Computed values

Q: What does HISS give for Ba2Cu3O5 (Immm)?
A: The calculated energy band gap is 0.00 eV.

Q: What does HSE06 give for CsO3Br (R3m)?
A: The calculated energy band gap is 5.93 eV.

Q: What does sX-LDA give for HgCsFCl2(010) (P2_1/m) (11.2 Å film)?
A: The calculated energy band gap is 3.84 eV.

Q: What does rVV10 give for a sheet of Ge2STe (Pmc21) (1 layer)?
A: The calculated energy band gap is 0.97 eV.

Q: What does PBEsol give for Heusler SnNi2U(110) (6.8 Å film)?
A: The calculated energy band gap is 0.00 eV.

Task: estimate the vdW-DF-cx result for VNi2Ga (P4/mmm).
Answer: calculated energy band gap 0.00 eV

Task: estimate the HSE06 result for ScCaSe2(10-10) (R-3m) (6.8 Å film).
Answer: calculated energy band gap 0.00 eV

Q: What does MS1 give for the (10-10) surface of KBiS2 (P-3m1) (14.0 Å film)?
A: The calculated energy band gap is 1.81 eV.
When bulk KBiS2 (R-3m) is measured, the band gap is 1.55 eV (powder, diffuse reflectance).

Q: What does r²SCANh give for SrMg2Ti2O7 (Cm)?
A: The calculated energy band gap is 2.25 eV.

Q: What does PBEsol give for Cd2SSe(100) (Pmmn) (9.7 Å film)?
A: The calculated energy band gap is 0.00 eV.

Task: estimate the HSE12s result for Cu3Ni4(100) (I4/mmm) (4.9 Å film).
Answer: calculated energy band gap 0.00 eV

Task: estimate the r²SCAN+D3(BJ) result for GaY2Si2(100) (Immm) (8.0 Å film).
Answer: calculated energy band gap 0.00 eV